Computed values

When monoclinic Sc2HfGe7Te12 (C2/m, monoclinic) is calculated with r2SCAN+rVV10, the volume per atom is 28.6 A^3/atom. We ran r2SCAN+rVV10 on orthorhombic ordered Mg1.5Zn0.5NF (Imm2, orthorhombic) and found that its volume per atom is 10.8 A^3/atom. We ran r2SCAN on LaAlI6 (P-1) and found that its volume per atom is 49.4 A^3/atom. We ran r2SCAN on rhombohedral TlBaF5 (R-3, rhombohedral) and found that its volume per atom is 15.9 A^3/atom. We ran rev-vdW-DF2 on trigonal CaSnF6 (P-31c, trigonal) and found that its volume per atom is 15.4 A^3/atom. We ran r2SCAN on LiVMoO6 (Cm) and found that its volume per atom is 11.6 A^3/atom. We ran r2SCAN on orthorhombic LuZnBe(PO4)F4 (Pmma, orthorhombic) and found that its volume per atom is 10.8 A^3/atom. We ran HSE06 on monoclinic CsBiO2 (C2/c, monoclinic) and found that its volume per atom is 25.3 A^3/atom. As measured, CuB2O4 (I-42d) has a volume of 8.82 Å³/atom (diffraction). We ran r2SCAN on santarosaite (CuB2O4) and found that its volume per atom is 8.8 A^3/atom. When rhombohedral Hf3TaC4 (R-3m, rhombohedral) is calculated with r2SCAN, the volume per atom is 12.1 A^3/atom. When ZrMoO4 (P21/c) is calculated with SCAN, the volume per atom is 11.6 A^3/atom. We ran r2SCAN on orthorhombic HgZn2Si3As6 (I212121, orthorhombic) and found that its volume per atom is 22.3 A^3/atom. When tetragonal KCu3O4 (P4/mmm, tetragonal) is calculated with r2SCAN+U+rVV10, the volume per atom is 13.8 A^3/atom. When orthorhombic ScHf4O9(OH) (Pca21, orthorhombic) is calculated with r2SCAN, the volume per atom is 10.9 A^3/atom. We ran r2SCAN on orthorhombic ZnIn2SiN4 (Pmn21, orthorhombic) and found that its volume per atom is 12.8 A^3/atom. As measured, BeSiN2 (Pna21) has a volume of 8.36 Å³/atom (diffraction). We ran r2SCANh on orthorhombic BeSiN2 and found that its volume per atom is 8.3 A^3/atom.